Q: What does DFT (r2SCAN) give for AuCa$_{6}$SiN$_{2}$ [Fm$\bar{3}$m, cubic]?
A: The crystal density is 3.711 g/cc, the avg. NN distance r$_{NN}$ is 2.597 Å, the lattice parameter a is 9.595 Å and the average nearest-neighbor distance at the 12-coordinate Au site is 3.392 Å.

Q: What does DFT (PBEsol) give for Mg$_{4}$Sb$_{2}$O [I4/mmm, tetragonal]?
A: The crystal density is 4.430 g/cc, the avg. NN distance r$_{NN}$ is 2.384 Å, the lattice parameter a is 4.311 Å, the c-axis lattice parameter is 14.39 Å and the mean first-shell distance ⟨R⟩ for the Mg site is 2.183 Å.

Q: What does DFT (PBEsol) give for Au2O3F [R-3m]?
A: The crystal density is 8.082 g/cc, the avg. NN distance r$_{NN}$ is 2.103 Å, the lattice parameter a is 6.720 Å, the c-axis lattice parameter is 14.53 Å and the average nearest-neighbor distance at the 6-coordinate F site is 2.688 Å.

Task: estimate the DFT (PBE) result for In2GaSb3 [C2221].
Answer: crystal density 5.374 g/cc, avg. NN distance r$_{NN}$ 2.762 Å, lattice parameter a 6.508 Å, lattice parameter b 19.44 Å and c-axis lattice parameter 6.492 Å

Q: What does DFT (PBEsol) give for PbTiSr$_{2}$O$_{6}$ [P4/mmm, tetragonal]?
A: The crystal density is 6.543 g/cc, the avg. NN distance r$_{NN}$ is 2.147 Å, the lattice parameter a is 5.719 Å, the c-axis lattice parameter is 4.084 Å and the average nearest-neighbor distance at the 12-coordinate Sr site is 2.870 Å.

Q: What does DFT (PBEsol) give for In$_{4}$PN$_{3}$ [P$\bar{4}$3m, cubic]?
A: The crystal density is 6.245 g/cc, the avg. NN distance r$_{NN}$ is 2.233 Å, the lattice parameter a is 5.211 Å and the average nearest-neighbor distance at the 4-coordinate In site is 2.261 Å.

Task: estimate the DFT (PBE) result for Hg2Zn2SeTe3 [R3m].
Answer: crystal density 6.533 g/cc, avg. NN distance r$_{NN}$ 2.688 Å, lattice parameter a 4.466 Å, c-axis lattice parameter 43.88 Å and average nearest-neighbor distance at the 4-coordinate Hg site 2.775 Å

Q: What does DFT (PBE) give for Cu$_{2}$LiNaTe$_{2}$ [P$\bar{3}$m1, trigonal]?
A: The crystal density is 5.307 g/cc, the avg. NN distance r$_{NN}$ is 2.772 Å, the lattice parameter a is 4.376 Å, the c-axis lattice parameter is 7.777 Å and the average nearest-neighbor distance at the 3-coordinate Cu site is 2.664 Å.

Task: estimate the DFT (PBE) result for L10 NiFe [P4/mmm].
Answer: crystal density 8.371 g/cc, avg. NN distance r$_{NN}$ 2.518 Å, lattice parameter a 2.518 Å, c-axis lattice parameter 3.585 Å and minimum nearest-neighbour distance for Ni 2.518 Å
Experiment gives it a = 2.533, c = 3.582 Å (diffraction). Experiment gives NiFe (tetrataenite, P4/mmm) a density of 8.275 g/cm³ (calculated from cell).

Q: What does DFT (PBE) give for CdZn5Te6 [P3m1]?
A: The crystal density is 5.450 g/cc, the avg. NN distance r$_{NN}$ is 2.692 Å, the lattice parameter a is 4.406 Å, the c-axis lattice parameter is 21.84 Å and the average nearest-neighbor distance at the 4-coordinate Te site is 2.710 Å.

Q: What does PBE+D3(BJ) give for NbSSe [P6$_{3}$mc, hexagonal]?
A: The crystal density is 5.633 g/cc, the avg. NN distance r$_{NN}$ is 2.507 Å, the lattice parameter a is 3.360 Å, the c-axis lattice parameter is 12.29 Å and the average nearest-neighbor distance at the 6-coordinate Nb site is 2.531 Å.

Task: estimate the DFT (PBE) result for CoLi$_{8}$Se$_{6}$ [P6$_{3}$cm, hexagonal] (remark: not the ground state).
Answer: crystal density 3.139 g/cc, avg. NN distance r$_{NN}$ 2.482 Å, lattice parameter a 7.142 Å, c-axis lattice parameter 14.09 Å and mean first-shell distance ⟨R⟩ for the Se site 2.558 Å